First-principles data

(11$\bar{2}$0) trigonal CrFeSeTe surface (space group P3m1, #156), 7.7 Å thick film / MACE-MPA-0 (machine-learned potential) / surface energy 0.41 J/m²
(001) FeB-type TiB surface, 4.5 Å thick film / rev-vdW-DF2 (remark: doubtful: it includes the strain energy of another functional's geometry) / surface energy 3.35 J/m²
monoclinic NbAs$_2$ (space group C2/m, #12) / PBE / lattice constant a 9.430 Å / lattice constant b 3.411 Å / lattice constant c 7.860 Å / density 7.324 g/cm³ / mean distance to the nearest neighbour 2.626 Å / β of the conventional cell 119.5 ° [expt.: a = 9.354, b = 3.381, c = 7.799 Å (on the paper's own axes), density = 7.41 g/cm³ (monoclinic)]
α-SnO, sheet, 4-layer slab / r²SCAN+rVV10 / electron affinity 3.96 eV [expt.: SnO (P4/nmm): electron affinity = 3.8 eV (printed film about 4 nm thick, UPS)]
orthorhombic W$_2$MoSi$_6$ (space group C222, #21) / MACE-MPA-0+D3(BJ) (machine-learned potential) / bulk modulus 323 GPa
monoclinic PtPdNi$_2$Ge$_4$ (space group Pm, #6) / PBE / density of states within about 0.4 eV of the Fermi level 0.340 states/eV per atom
(11$\bar{2}$0) trigonal PtAuSn$_2$ surface (space group P$\bar{3}$m1, #164), 8.6 Å thick film / PBE / density of states within about 0.2 eV of the Fermi level 0.620 states/eV per atom
(10$\bar{1}$0) hexagonal close-packed Al surface, 9.8 Å thick film / PBEsol / work function 4.06 eV [expt.: Al (phase not stated): work function = 4.3 eV (typical, very clean surface)]
tetragonal TiTaRu$_2$ (space group P4/mmm, #123), Zr$_{\mathrm{Ti}}$ center, 1 in every 8 substituted / PBEsol / substitution energy 0.51 eV
(010) monoclinic Cu$_2$GeS$_3$ surface, 16.7 Å thick film / PBEsol / ionization potential 5.08 eV
orthorhombic GaSBr (space group Pmmn, #59), sheet, 1-layer-thick film / rev-vdW-DF2 / electron affinity 5.14 eV
monoclinic SiC (space group Cm, #8), B$_{\mathrm{Si}}$ center (site 3 of 4), 1 in every 16 substituted / PBEsol / substitution energy 1.65 eV
ScAlN2 (space group R3m), (11-20) surface, 8.2 Å film / r²SCAN / electron affinity 2.04 eV
stishovite (SiO$_2$), N$_{\mathrm{O}}$ center, 1 in every 16 substituted / HSE06 / calculated widest gap near the Fermi level 4.359 eV / calculated gap between filled and empty levels 2.950 eV / net spin moment of the cell 1 μB / largest spin moment on one atom 0.600 μB [expt.: undoped SiO2 (P42/mnm): optical gap = 8.75 eV (single crystal, 290 K, optical absorption threshold)]
orthorhombic NbW$_2$MoSe$_8$ (space group Pmm2, #25), neutral Mo$_{\mathrm{i}}$ center, relative to the pure elements, supercell of 24 atoms / PBE+D3(BJ) / defect formation energy 1.58 eV
rhombohedral HfSiC$_2$ (space group R3m, #160), neutral V$_{\mathrm{Si}}$ center, 28-site supercell / RPBE / net spin moment of the cell 2 μB / largest spin moment on one atom 0.343 μB